How well do first-principles methods describe Yb5Si4 (Pnma)?

Formation energy. Calculations give -0.713 eV/atom with r²SCAN. Measurements give -478.8 kJ/mol, or -0.5514 eV/atom (formation enthalpy, 298 K, Knudsen effusion mass spectrometry and weight loss).

Volume. Calculations give 23.25 Å³/atom with r²SCAN. Measurements give 22.97 Å³/atom (293 K, diffraction).